First-principles data

Compound	Space group	Theory	Volume [Å³/atom]	measured
β-chromium oxide hydroxide	Pmn2₁, #31	r²SCAN+U	7.8	volume = 7.70 Å³/atom (diffraction)